DFT results

bond-order (force field) predicts that Cd3SeTe2 (space group Imm2, No. 44) has a V/N of 31.7 A^3/atom. GGA-PBE gives O3SrTi (space group P4mm, No. 99) a V/N of 12.3 A^3/atom. In the lab, O3SrTi (Pm-3m) shows a volume of 11.91 Å³/atom (diffraction). SevenNet-l3i5 (machine-learned potential) gives GaInO3 (space group R-3, No. 148) a V/N of 11.6 A^3/atom. When GaInO3 (P63/mmc) is measured, the volume is 11.42 Å³/atom (diffraction). PET-MAD-S 1.6 (machine-learned potential) gives rock-salt ZrC (space group Fm-3m) a V/N of 13.2 A^3/atom. In experiments on it, the volume is 12.98 Å³/atom (298 K, diffraction).